Calculated properties

CdCu₄O₅ (I4/mmm, no. 139) / r2SCAN / enthalpy of formation: -0.67 eV/atom
ordered AgCd₀.₅Zn₁.₅GaS₄ (P1, no. 1), at 4 GPa / PBEsol / directionally averaged hole effective mass (harmonic mean): 0.448 m_e
Sn₄Si₃ (R3m, no. 160), -1% biaxial strain in the (0001) plane / r2SCAN / length of lattice vector a: 4.257 Å / lattice parameter c: 74.61 Å / calculated density: 4.758 g/cm^3 / mean distance to the closest neighbouring atom: 2.591 Å / shortest Sn nearest-neighbour distance: 2.597 Å / distance from tin to the furthest atom in its first coordination sphere: 2.825 Å
CaAgTeF (P4/nmm, no. 129), +1% uniaxial strain along [001], other dimensions held / AM05 / electron effective mass m*: 0.20 m_e
Ta₆Bi₂P (P6̄2m, no. 189) / PBEsol / near-Fermi-level density of states (DOS, window half-width ≈ 0.2 eV): 0.523 states/eV per atom
FePtNiSi₃ (Pmm2, no. 25) / optB88-vdW (remark: doubtful: it includes the strain energy of another functional's geometry) / enthalpy of formation: -0.21 eV/atom
FePt₃ (P4/mmm, no. 123) / WC (remark: not the ground state) / near-Fermi-level density of states (DOS, window half-width ≈ 0.2 eV): 1.093 states/eV per atom / mean Fermi speed: 3.975 10⁵ m/s / spin polarization around the Fermi energy: 7.16 % / largest atomic spin magnetic moment: 2.871 μB / orbital magnetic moment of the most magnetic element: 0.081 μB [experimental value: FePt3 (Pm-3m): ordered moment 3.3 μB (for Fe, in the phase with alternating ferromagnetic (110) sheets, on a bulk sample)]
FeGaIn (Pmmm), spins alternating (010) planes / PBEsol / net magnetization: 0.00 μ_B/atom